First-principles data

Crystal	Space group	System	Theory	Volume [Å³/atom]	measured
Ga5N2As2Sb	R3m, #160	biaxial ε∥ = -1%, (0001) plane	PBEsol	18.6	-
B33 NiTi	Cmcm	-1.5% biaxial strain in the (001) plane	r2SCAN+rVV10	13.2	unstrained NiTi (P21/m): volume 13.68 Å³/atom (diffraction)